When a (100) film of CoAl (about 8 Å thick (on the ordered crystal's own axes), with Ge for the outermost Al) is calculated with r²SCAN, the calculated VBM–CBM gap is 0.00 eV. Experiment gives undoped GaSe (R3m) a band gap of 2.0 eV. When the neutral point defect Ga_Se (site 1 of 2) in γ-GaSe (space group No. 160) (calculated in a cell of 52 atoms) is calculated with PBE+D3, the calculated largest Eg near the Fermi energy is 0.956 eV and the calculated HOMO-LUMO gap is 0.000 eV. When the point defect Pb_Al (next to 3 As and 1 Sb) in Al2As2GaInSb2 (space group No. 6) (1 in every 8, with +1.2% equibiaxial strain parallel to (001) in the ordered crystal's frame) is calculated with GGA-PBE, the a is 7.505 Å, the b is 4.358 Å, the c lattice constant is 7.550 Å, the mean distance between the dopant and its 4 nearest neighbours is 2.894 Å and the atomic volume change ΔΩ/Ω0 is 0.773 %. When a sheet of GeSb2Te4 (space group No. 160) (1L) is calculated with r2SCAN+rVV10 (remark: doubtful), the IP is 4.70 eV. We ran optB88-vdW on the point defect Nb_Zr in C15 Co2Zr (with 12.5% niobium) and found that its density of states within about 0.4 eV of the Fermi energy is 1.317 states/eV per atom. We ran GGA-PBE on CuLaOS (11-20) (space group No. 187) (6.0 Å thick) and found that its mean NN distance is 2.172 Å, its distance between the top and bottom atomic planes of the slab is 4.483 Å and its shortest interatomic distance is 2.078 Å. When a sheet of ordered ZrTe0.5Se1.5 is calculated with RPBE (remark: doubtful: it includes the strain energy of another functional's geometry), the mixing energy relative to isostructural ZrTe2 and ZrSe2 sheets is 9.482 meV per atom. When C54-Si2Ti (010) (4.1 Å thick) is calculated with PET-MAD-S 1.6 (machine-learned potential), the specific surface energy is 2.02 J m-2. We ran GGA-PBE on a (11-20) film of CaSi2 (about 8 Å thick, with Y for the outermost Ca) and found that its mean NN distance is 2.609 Å, its separation of the outermost nuclei along the surface normal is 6.292 Å and its nearest-neighbor distance between a substituted site and the rest of the film is 3.022 Å. We ran PBE+D3 on InGaAl4P6 (space group Cm) (remark: doubtful: it includes the strain energy of another functional's geometry) and found that its energy of mixing ΔE_mix (reference states: GaAl2P3 and InAl2P3, both in space group Imm2) is 2.977 meV per atom. We ran revPBE on Sc substituting for Nb in TiNbCo4 (space group F-43m) (1 in 4) (remark: doubtful: it includes the strain energy of another functional's geometry) and found that its ΔE_sub is -0.27 eV. When NbO4W (010) (space group No. 65) (7.0 Å thick) is calculated with GGA-PBE, the E_vac − EF is 5.24 eV. We ran GGA-PBE on the point defect Ga_Ge in C3GeSi3Sn (space group No. 156) (sublattice concentration 1/4) (remark: doubtful) and found that its ΔE_sub is -0.20 eV. When the (10-10) surface of Ge3Si (space group P63mc) (3.4 Å film, hydrogen-capped) is calculated with GGA-PBE, the CBM depth below vacuum is 3.15 eV. When the point defect Mg_Ti (site 3 of 3) in NiO6Ti3 (space group No. 146) (sublattice concentration 1/12) is calculated with LDA, the net spin magnetic moment per cell is 2 Bohr magnetons and the highest spin moment of any atom is 0.928 Bohr magnetons. We ran GGA-PBE on B20 NiSi and found that its density of states within about 0.4 eV of the Fermi energy is 0.365 states/eV per atom. When the point defect Si_Sb (site 3 of 4) in a sheet of GeSb4Se8Sn (with 25% silicon) is calculated with WC, the calculated HOMO-LUMO gap is 0.000 eV. When LiS2Sc (11-20) (space group No. 166) (3.7 Å thick) is calculated with GGA-PBEsol, the CBM depth below vacuum is 3.43 eV. We ran GGA-PBEsol on a neutral N vacancy (next to 2 B) in Al2B3N4P (space group Cm) (30-atom cell) (remark: doubtful) and found that its net spin magnetic moment per cell is 0.373 Bohr magnetons and its highest spin moment of any atom is 0.030 Bohr magnetons. We ran GGA-PBE on AlCuNi (010) (space group No. 8) (6.8 Å thick) and found that its E_vac − EF is 4.39 eV. We ran PW91 on AgCoCu (110) (space group No. 107) (7.4 Å thick) and found that its density of states within about 0.2 eV of the Fermi energy is 0.807 states/eV per atom, its spin polarization ratio near the Fermi energy is -67.93 % and its highest spin moment of any atom is 1.823 Bohr magnetons. We ran GGA-PBE on the (11-20) surface of CdGeN2 (space group R3m) (6.7 Å film) and found that its calculated VBM–CBM gap is 0.39 eV. When a sheet of ordered SnS1.5Se0.5 (space group No. 12) (1L) is calculated with LDA, the CBM depth below vacuum is 5.53 eV. When the (11-20) surface of TaNbC2 (space group P-6m2) (7.4 Å film) is calculated with PET-OMat-S (machine-learned potential), the specific surface energy is 1.91 J m-2.